Cr2Co3Ir3 in Fmmm, No. 69, +0.75% uniaxial strain along [100] | DFT (PBEsol) (remark: doubtful) | density of states within about 0.2 eV of the Fermi level 0.995 states/eV per atom | spin polarisation near the Fermi level 24.35 % | largest spin moment on one atom 1.496 μB | energy relative to the unstrained cell 0.789 meV/atom | uniaxial stress, positive in tension 2.559 GPa
Ba2Al2P2O in I4/mmm, No. 139 | DFT (r2SCAN) | density of states within about 0.2 eV of the Fermi level 0.338 states/eV per atom
PdNiSn in P4/nmm, No. 129 | hybrid DFT (HSE06) | density of states within about 0.2 eV of the Fermi level 0.162 states/eV per atom
Ti2WRu3Si3 in Amm2, No. 38, on the lattice of Zr2WRu3Si3 | OFR2 | density of states within about 0.2 eV of the Fermi level 0.705 states/eV per atom
Fe4Cd3Ge in P4/mmm, No. 123 | optB86b-vdW | density of states within about 0.2 eV of the Fermi level 0.918 states/eV per atom | spin polarisation near the Fermi level -61.08 % | largest spin moment on one atom 2.524 μB
Mg2Sc2Pt3 in R-3m, No. 166, +3% biaxial strain in the (0001) plane | DFT (r2SCAN) | density of states within about 0.2 eV of the Fermi level 0.549 states/eV per atom | energy relative to the unstrained cell 19.69 meV/atom | mean in-plane stress, positive in tension 5.594 GPa
Ir8Pt in I4/mmm, No. 139 | PBEsol+SOC | density of states within about 0.2 eV of the Fermi level 1.002 states/eV per atom
CsRb3Cu2Sn2 in Pm, No. 6, -0.5% biaxial strain in the (010) plane | DFT (PBEsol) | density of states within about 0.2 eV of the Fermi level 0.700 states/eV per atom | energy relative to the unstrained cell 0.218 meV/atom | mean in-plane stress, positive in tension -0.143 GPa
PdO2F in C2221, No. 20, +1.5% biaxial strain in the (010) plane | r²SCAN+SOC | density of states within about 0.2 eV of the Fermi level 0.473 states/eV per atom | energy relative to the unstrained cell 2.431 meV/atom | mean in-plane stress, positive in tension 2.151 GPa
Ga2AlN2P in P3m1, No. 156, at 5 GPa | hybrid DFT (HSE06) | density of states within about 0.2 eV of the Fermi level 0.034 states/eV per atom
La2NiO4 in I4/mmm, +5.4% shear strain between [100] and [001] | DFT (PBEsol) (remark: not the ground state) | density of states within about 0.2 eV of the Fermi level 0.262 states/eV per atom | spin polarisation near the Fermi level -58.17 % | largest spin moment on one atom 0.362 μB [measured: unstrained La2NiO4 (P42/ncm): ordered moment 1.7 μB (for Ni, roughly)]
trimanganese silicide in Pm-3n, No. 223, at 8 GPa | DFT (r2SCAN) | density of states within about 0.2 eV of the Fermi level 0.985 states/eV per atom | spin polarisation near the Fermi level 63.30 % | largest spin moment on one atom 1.650 μB [measured: Mn3Si (DO3, Fm-3m) at ambient pressure: ordered moment 1.7 μB (for Mn, B site, neutron diffraction)]